Calculated properties

crystal  space group  system  experiment  functional  volume [Å³/atom]
cubic PuSi  Pm-3m  -  PuSi (Pnma): volume = 21.85 Å³/atom (diffraction)  DFT-PBEsol  19.6
hexagonal TiCu2Al  P63/mmc  -  TiCu2Al (Fm-3m): volume = 13.66 Å³/atom (diffraction)  EAM (force field)  15.5
triclinic ordered Hg0.2Zn0.4Cd0.4S0.2Te0.8  P1  -  -  DFT-HSE06  30.4
hexagonal YTe  P63/mmc  -  YTe (Fm-3m): volume = 28.57 Å³/atom (diffraction)  DFT-PBEsol  28.2
tetragonal LaSe2  P4/nmm  -  -  PET-OMat-S (machine-learned potential)  25.9
rhombohedral ordered Cd0.6Zn0.4Se0.6Te0.4  R3m  under 4 GPa pressure  -  SOGGA  21.1
TaNbB4  Pmmm  -  -  PET-OMat-S (machine-learned potential)  9.3
hexagonal V3Ga  P63/mmc  -  -  DFT-HSE06  13.5